Computed values

Compound  Space group  Case  Functional  Result  observed
Bi2S3 (bismuth sulfide)  C2/m  -  PET-OMAD-S+D3(BJ) (machine-learned potential)  cell volume per atom 23 Å³ per atom  Bi2S3 (Pnma): volume = 25.11 Å³/atom (diffraction)
InGaTe5 (indium gallium telluride)  I-4  (1 0 0) face, 15.9 Å thick  PBEsol  theoretical electronic band gap 0.9 eV  -